Simulation summary

At the PBE level, CsW2O6 (space group Fd-3m) shows a unit cell dimension a of 10.44 Å, a theoretical density of 6.970 g/cm³, a mean nearest-neighbour (NN) spacing of 2.097 Å, a shortest center-to-vertex distance in the Cs coordination polyhedron of 3.291 Å and a maximum first-shell Cs–neighbour separation r_max of 3.291 Å. As measured, it has a = 10.321 Å (single crystal, 250 K, synchrotron single-crystal X-ray diffraction).

According to PBEsol, molybdenum (Mo) (space group #229) (under an applied pressure of 3 GPa) has a density of electronic states g(E) within roughly 0.2 eV on either side of the Fermi level of 0.619 states/eV per atom, an average band velocity magnitude at E_F of 8.130 10⁵ m/s and a m.p. of 2911 K. Measurements on Mo (Im-3m) at ambient pressure find a melting point of 2610 °C (>99% pure).

According to PBEsol, ordered Hg0.5Zn0.5S (space group #156) has an enthalpy of formation of -0.48 eV atom⁻¹.

According to rev-vdW-DF2, TaV2ReS8 (space group P2/m) has an enthalpy of formation of -0.91 eV atom⁻¹.

At the rev-vdW-DF2 level, Nb3MoSe6Te2 (space group #6) shows a theoretical density of 6.658 g/cm³, a mean nearest-neighbour (NN) spacing of 2.610 Å, a unit cell dimension a of 6.017 Å, a lattice parameter b of 3.467 Å, a c-axis lattice parameter of 13.19 Å and a conventional unit cell angle β of 90.36 deg.

According to r²SCAN, RuCuAl2 (space group #123) (remark: without LO-TO splitting) has a highest optical phonon frequency at Γ of 421 cm^-1.

According to r²SCAN+rVV10, Ge2Sc2Se5 (space group P-3m1) has a theoretical band gap E_g of 0.97 eV.

At the HSE06@PBE level, ordered BaHf0.5Zr0.5O3 (space group #123) (uniaxially strained by -1.5% along [110]) shows a theoretical direct band gap of 5.269 eV.